First-principles data

ordered Ga0.25Al0.75Sb0.5As0.5 (Pm) / WC (remark: doubtful: it includes the strain energy of another functional's geometry) / formation energy -0.2 eV per atom
KI (Fm-3m), Cl substituting for I, 1 in 16 / DFT (PBE) / unit cell dimension a 7.143 Å / average nearest-neighbor distance at the 6-coordinate dopant site 3.389 Å / volume change per atom -1.820 %
ordered Ge0.9Si0.1 (R3m) / PET-OMat-S (machine-learned potential) / formation energy 0.0 eV per atom
cubic lanthanum dihydride (110) surface, 5.9 Å thick film / DFT (PBE) / theoretical electronic band gap 0.0 eV [experiment: bulk LaH2 (Fm-3m): band gap 0 eV (a metal, no gap)]
CdInO4Sc (11-20) surface (R3m), 7.0 Å thick film / HSE06+D3(BJ) / theoretical electronic band gap 2.9 eV
ordered Mg0.75Zn0.25O (010) surface (C2/m), 4.5 Å thick film / HSE06@PBE / CBM depth below vacuum 3.3 eV
ordered PtS0.5SeTe0.5 (P3m1), Cl dopant on a Te site, 25% Cl substitution / PBE+D3(BJ) (remark: doubtful: it relaxed to a cell whose proportions differ from the given one's by over 8%) / density of states within about 0.4 eV of the Fermi energy 0.324 states/eV per atom
ordered In0.5Ga0.5P0.5As0.5 (100) surface (Pmn2_1), 8.3 Å thick film / HSE06@PBE / theoretical electronic band gap 1.8 eV
ordered Si0.5Ge0.5O2 (P6_3) / MACE-MPA-0 (machine-learned potential) / highest phonon frequency at q = 0 for the cell used in the calculation 1142 1/cm
Pd3Si8Ti5 (Pm), Au dopant on a Pd site (site 1 of 3), 1 out of 6 / DFT (PBEsol) / unit cell dimension a 6.412 Å / cell parameter along the b axis 3.697 Å / c-axis lattice parameter 9.850 Å / average nearest-neighbor distance at the 7-coordinate dopant site 2.651 Å / volume change per atom 0.945 %
Na4OBr2 (I4/mmm), (001) surface, 7.3 Å film / PET-OMAD-S (machine-learned potential) / specific surface energy 0.2 J m⁻²
Cd2SSe (R3m), (11-20) surface, 6.3 Å film / HSE06@PBE / ionization potential (IP) 6.3 eV